Computed values

According to HSE06, MgMnCl4 [R-3m, No. 166] has a calculated smallest valence-to-conduction band separation at the same k-point of 5.54 eV.

At the HSE06 level, CdSnBrCl3 [Cmcm, No. 63] shows a calculated smallest valence-to-conduction band separation at the same k-point of 3.30 eV, a calculated SOC-corrected band gap of 3.20 eV and a calculated lowest direct bandgap including spin-orbit interaction of 3.23 eV.

At the HSE06 level, C16H18Cl2N4 [P-1, No. 2] shows a calculated smallest valence-to-conduction band separation at the same k-point of 4.36 eV and a calculated SOC-corrected band gap of 4.20 eV.

At the r²SCAN level, Pb2ZnSi2O7 [P-421m] shows a calculated smallest valence-to-conduction band separation at the same k-point of 3.41 eV and a calculated SOC-corrected band gap of 3.17 eV.

According to HSE06, Na2B2O4(OH)4·6H2O [P-1, No. 2] has a calculated smallest valence-to-conduction band separation at the same k-point of 6.51 eV and a calculated SOC-corrected band gap of 6.49 eV.

According to r²SCAN, K2CAsPO7 [P21/m, No. 11] has a calculated smallest valence-to-conduction band separation at the same k-point of 4.83 eV.

According to GW (G₀W₀@r²SCAN), hexagonal LiIO3 has a calculated smallest valence-to-conduction band separation at the same k-point of 6.40 eV, a VBM quasiparticle weight Z of 0.76, a Z_CBM of 0.82, a calculated SOC-corrected band gap of 6.22 eV and a calculated lowest direct bandgap including spin-orbit interaction of 6.28 eV. As measured, it has a band gap of 4.37 eV (room-temperature experimental gap).

According to HSE06, RbTmSnCl6 [P312, No. 149] (remark: 4f levels left out) has a calculated smallest valence-to-conduction band separation at the same k-point of 4.88 eV, a calculated SOC-corrected band gap of 4.61 eV and a calculated lowest direct bandgap including spin-orbit interaction of 4.61 eV.

At the HSE06 level, Cu2GeTe2Se [Cmc21] shows a calculated smallest valence-to-conduction band separation at the same k-point of 0.59 eV, a calculated SOC-corrected band gap of 0.27 eV and a calculated lowest direct bandgap including spin-orbit interaction of 0.44 eV.

According to HSE06, Rb4KPu3O12 [Im-3m] has a calculated smallest valence-to-conduction band separation at the same k-point of 2.49 eV.

At the HSE06 level, BaPt2As2 [C2/m, No. 12] shows a calculated smallest valence-to-conduction band separation at the same k-point of 0.53 eV and a calculated SOC-corrected band gap of 0.00 eV.

According to r²SCAN+rVV10, CsRbBeCl4 [P21/m, No. 11] has a calculated smallest valence-to-conduction band separation at the same k-point of 6.31 eV.

At the HSE06 level, TlOs(SO4)2 [C2/m, No. 12] shows a calculated smallest valence-to-conduction band separation at the same k-point of 2.24 eV.

According to HSE06, Ca2CuRuO6 [P21/c] has a calculated smallest valence-to-conduction band separation at the same k-point of 1.29 eV.

According to HSE06, Pb2NpCl8 [C2/m, No. 12] has a calculated smallest valence-to-conduction band separation at the same k-point of 3.15 eV.

At the HSE06 level, Ba2PbCeO6 [R-3, No. 148] shows a calculated smallest valence-to-conduction band separation at the same k-point of 3.69 eV, a calculated SOC-corrected band gap of 3.57 eV and a calculated lowest direct bandgap including spin-orbit interaction of 3.57 eV.